First-principles data

Within r2SCAN+U, triclinic Fe2TaO5 (P-1) is found to have a min. optical phonon freq. (Γ point) of 52 cm⁻¹.
Within Boltzmann transport with scattering in proportion to the density of states (r2SCAN's bands fitted to HSE06's, with spin-orbit coupling), orthorhombic RhGeTe (Pbca) (temperature: 600, bands: hse06) is found to have a thermoelectric power of the undoped compound at 600 K, with relaxation time inversely proportional to the density of states of -423 μV/K.
Within r2SCAN+rVV10, zinc-blende InP is found to have a cell volume per atom of 25.5 Å³ per atom. In experiments on it, the volume is 25.27 Å³/atom (diffraction).
Within G0W0 with the Bethe-Salpeter equation (from r2SCAN), orthorhombic PdTa2O6 (Immm) is found to have a lowest zero-momentum exciton energy E_X (G0W0/BSE) of 1.76 eV and a first singlet exciton binding energy using G0W0 levels of 0.33 eV.
monoclinic CuP2 (P21/c) was studied in HSE06, where its theoretical minimum direct energy gap equals 1.55 eV.
orthorhombic AlBS3 (Cmc21) was studied in HSE06+D3, where its cell volume per atom equals 16.6 Å³ per atom.
orthorhombic HgV2O6 (Cmce) was studied in a fit to the RPA's screening (on r2SCAN's bands), where its screening parameter equals 1.30 Å⁻¹.
Within r2SCAN+U, Tm3Ni2TaO9 (P21/c) is found to have a G of 88 GPa and an elastic modulus of 227 GPa.
Within r2SCAN+U, monoclinic LiAgCu2O4 (C2/m) is found to have a cell volume per atom of 10.6 Å³ per atom.
V5Ge3 (I4/mcm) was studied in r2SCAN, where its cell volume per atom equals 13.8 Å³ per atom. Measurements on V5Ge3 (P63/mcm) find a volume of 14.23 Å³/atom (diffraction).
The (111) face of tetragonal ordered In0.75Al0.25N (I-42m) was studied in r2SCAN+rVV10 (remark: may be polar), where its E_surf equals 2.35 J/m².
hexagonal K3Ni2SbO6 (P6322) was studied in r2SCAN+U, where its E_form equals -1.61 eV atom⁻¹.
orthorhombic MgV2O5 (Cmcm) (temperature: 300) was studied in Boltzmann equation in PET-OMat, on a structure that the potential relaxed and DFT didn't, where its average κ_L at 300 K (MLIP, BTE) equals 4.87 W/(m·K), its lattice thermal conductivity along the most conductive direction at 300 K from the Boltzmann transport equation with a machine-learned potential equals 6.14 W/(m·K), its MLIP-BTE phonon thermal conductivity at 300 K, minimised over all directions equals 3.21 W/(m·K), its anisotropy factor κ_lat(max)/κ_lat(min) at T = 300 K from the BTE with MLIP force constants equals 1.91, its MLIP-BTE average κ_lat at 300 K with no isotope scattering equals 4.88 W/(m·K) and its MLIP-BTE average phonon linewidth normalized by frequency at 300 K equals 2.89 %.
Within Boltzmann equation in r2SCAN, fergusonite YNbO4 (C2/c) is found to have an off-diagonal fraction κ_OD/κ_L at 300 K (BTE, r2SCAN) of 9.15 %, a max-to-min anisotropy ratio of the phonon thermal conductivity at 300 K from r²SCAN BTE calculations of 1.38, a lowest directional κ_L at 300 K (r2SCAN, phonon BTE) of 3.98 W/(m·K), a mean relative spectral width of the phonon modes at 300 K from Boltzmann transport theory at the r²SCAN level of 2.38 % and a mean phonon thermal conductivity at 300 K calculated with the r2SCAN functional of 5 W/(m·K).
rhombohedral WS2 (R3m) was studied in HSE06+D3, where its theoretical band gap equals 1.32 eV. In the lab, it shows an optical gap of 2.07 eV (3R).
The (110) face of orthorhombic In2GaN3 (Cmc21) was studied in r2SCAN+rVV10, where its E_surf equals 1.85 J/m².